First-principles data

## TaTiC<sub>2</sub> (P4/mmm, tetragonal), SL with (m, n) = (1, 1)
GGA-PBEsol results
calculated density: 10.03 g/cm3
mean NN distance: 2.184 Å
cell length a: 3.095 Å
unit-cell parameter c: 4.369 Å
average distance between Ta and its 6 nearest neighbours: 2.187 Å
average distance between Ti and its 6 nearest neighbours: 2.187 Å

## B32 lithium aluminide, under uniaxial strain of +3% in the [111] direction
r²SCAN results
electronic DOS in a window of about ±0.2 eV centered on the Fermi energy: 0.137 states/eV per atom
free-carrier plasma energy averaged over all directions: 2.742 eV
intraband plasma frequency ω<sub>p</sub> (E ∥ c): 3.239 eV
bulk resistivity × MFP, directional mean: 42.89 10⁻¹⁶ Ω m²
resistivity–mean free path product in the basal plane: 55.75 10⁻¹⁶ Ω m²
ρλ figure of merit for c-axis transport: 29.35 10⁻¹⁶ Ω m²

## B1 sodium hydride, external pressure of 6 GPa
GGA-PBE results
bulk modulus: 44 GPa
measured: NaH (Fm-3m): bulk modulus 19.4 GPa (powder, high-pressure X-ray diffraction)

## ordered GaAs<sub>0.75</sub>Sb<sub>0.25</sub> (P3m1, trigonal)
GFN1-xTB (tight binding) results
cell volume per atom: 25.3 Å³ per atom

## ordered Cs<sub>0.25</sub>Rb<sub>0.75</sub>H (Pm-3m, cubic)
r²SCAN results
cell volume per atom: 28.3 Å³ per atom

## cubic antiperovskite potassium auride oxide
HSE results
computed band-gap energy: 1.27 eV

## AlB3N4 (P-43m)
r²SCAN results
computed band-gap energy: 4.16 eV

## hcp Re (P63/mmc), at 8 GPa
GGA-PBEsol results
elastic stiffness c13: 268.1 GPa
elastic stiffness c33: 768.7 GPa
elastic stiffness c44: 181.5 GPa
Poisson's ratio from the Hill-averaged bulk and shear moduli: 0.305
v<sub>L</sub> (polycrystal): 5.678 km/s
speed of sound (shear waves, polycrystal): 3.008 km/s
measured: Re (P63/mmc) at ambient pressure: C13 206 GPa (single crystal, 298 K), C33 682.7 GPa (single crystal, 298 K), C44 162.5 GPa (single crystal, 300 K), Poisson's ratio 0.3, transverse speed of sound 2.89 km/s (ultrasonic); Re (hcp, P63/mmc) at ambient pressure: longitudinal speed of sound 5360 m/s, or 5.36 km/s (293 K)

## α-beryllium sulfate
r²SCAN results
computed band-gap energy: 7.83 eV

## CaNi<sub>2</sub>P<sub>2</sub> (I4/mmm, tetragonal), using the CaNi<sub>2</sub>Si<sub>2</sub> cell parameters
GGA-PBEsol results
computed band-gap energy: 0.00 eV

## KNa<sub>2</sub>CuO<sub>2</sub> (I4mm, tetragonal)
GGA-PBEsol results
remark: doubtful
directionally averaged hole effective mass (harmonic mean): 2.736 m₀

## KInSe<sub>2</sub> (I4/mcm, tetragonal)
DFT-LDA results
frequency of the lowest Γ-point optical mode (negative values denote imaginary frequencies): 63.15 cm⁻¹

## TaNbSi (P3m1, trigonal)
r²SCAN results
remark: without LO-TO splitting
ω<sub>max</sub>(Γ): 429 cm⁻¹

## Mg<sub>2</sub>Zn (Fm-3m, cubic)
DFT-LDA results
electronic DOS in a window of about ±0.2 eV centered on the Fermi energy: 0.469 states/eV per atom
average electron speed at the Fermi level: 9.277 10⁵ m/s
free-carrier plasma energy averaged over all directions: 7.510 eV
bulk resistivity × MFP, directional mean: 8.955 10⁻¹⁶ Ω m²

## cubic BaF2 (Fm-3m), -1% biaxial strain in the (111) plane
WC results
total energy per atom referenced to zero strain: 1.256 meV atom⁻¹
mean in-plane stress σ<sub>∥</sub> (positive = tensile): -1.025 GPa

## NiAl (P-6m2), on the lattice of AgAl
GGA-PBE results
magnetic moment per atom: 0.00 μB/atom

## Al2PSb (P-4m2), +2% uniaxial strain along [100], other dimensions held
GGA-PBEsol results
mean NN distance: 2.484 Å
shortest Sb–neighbor distance in the first coordination shell: 2.622 Å
longest Sb–neighbour distance in the first coordination sphere: 2.633 Å

## Pd<sub>3</sub>Rh (Pm-3m, cubic)
r²SCAN results
electronic DOS in a window of about ±0.4 eV centered on the Fermi energy: 1.590 states/eV per atom

## 3C-silicon carbide (F-43m, cubic), under biaxial strain of +1% in the (001) plane
Tersoff (force field) results
cell volume per atom: 10.5 Å³ per atom
measured: unstrained SiC (F-43m): volume 10.35 Å³/atom (diffraction)

## W<sub>2</sub>Ag (I4/mmm, tetragonal)
GGA-PBEsol results
calculated density: 16.56 g/cm3
mean NN distance: 2.665 Å
cell length a: 2.665 Å
unit-cell parameter c: 13.43 Å
⟨d<sub>NN</sub>⟩ (W site, 12-fold coordination): 2.840 Å

## face-centered cubic titanium
LAK results
cell volume per atom: 18.3 Å³ per atom
measured: Ti (P63/mmc): volume 17.64 Å³/atom (diffraction)

## 3C-gallium phosphide, under biaxial strain of +0.75% in the (001) plane
GGA-PBEsol results
directionally averaged hole effective mass (harmonic mean): 0.200 m₀
VRH shear modulus G: 52.31 GPa
Hill Young's modulus E<sub>H</sub>: 129.3 GPa
total energy per atom referenced to zero strain: 0.950 meV atom⁻¹
mean in-plane stress σ<sub>∥</sub> (positive = tensile): 1.034 GPa
measured: unstrained GaP (F-43m): shear modulus 55.3 GPa (isotropic average of measured elastic constants), Young's modulus 140 GPa; unstrained GaP (sphalerite, F-43m): hole mass 0.67 m_e

## A15 Nb<sub>3</sub>Rh
GGA-PBEsol results
electrical resistivity at 300 K: 48.6 uOhm cm

## NaCl-type strontium selenide, under biaxial strain of -3.6% in the (001) plane
PET-OMat-S (machine-learned potential) results
average lattice thermal conductivity at room temperature: 16.74 W m⁻¹ K⁻¹
κ<sub>L</sub> perpendicular to c at room temperature: 19.97 W m⁻¹ K⁻¹
c-axis κ<sub>lat</sub> at room temperature: 10.27 W m⁻¹ K⁻¹
κ<sub>l</sub>,avg (300 K, no isotope scattering): 17.68 W m⁻¹ K⁻¹